Calculated properties

When Cu₂InGaS₄ (space group I4̄) is calculated with GGA-PBE, the calculated band gap is 0.29 eV.

We ran r²SCAN on TaBe₂B₆ (space group P6₃/mmc) and found that its volume is 7.9 Å³/atom.

We ran r2SCAN+rVV10 on Pb(OH)₂ (space group Aea2) and found that its calculated least direct gap is 3.22 eV.

Experimentally, HgSO4 (Pmn21) has a volume of 12.65 Å³/atom (diffraction). We ran r²SCAN on HgSO₄ (space group Pmn2₁) and found that its volume is 12.8 Å³/atom.

We ran HSE on Na₄SrSI₄ (space group Pmmn) and found that its calculated band gap is 4.30 eV.

When CaZnGe (space group P6₃/mmc) is calculated with GGA-PBE, the volume is 22.1 Å³/atom.

We ran r2SCAN+U+rVV10 on CuVBr4 (space group P-1) and found that its net magnetic moment is 0.33 μB/atom.

When LaWO3N (space group Cc) (compare: mixture) is calculated with LDA against the same mixture, the energy in LDA above the mixture of its competing phases is 82 meV per atom.